First-principles data

ordered CdS0.25Te0.75 (#160) by DFT (LDA) -> volume 31.1 Å³ per atom
ZnAuNb4C2 (#187) by DFT-PBEsol -> volume 14.4 Å³ per atom
Ti6Hf3CN2 (#12) by PET-OMat-S (machine-learned potential) -> volume 15.1 Å³ per atom
rock-salt BaTe (#225) by DFT (LDA) -> volume 40.7 Å³ per atom; vs expt.: volume 42.62 Å³/atom (diffraction)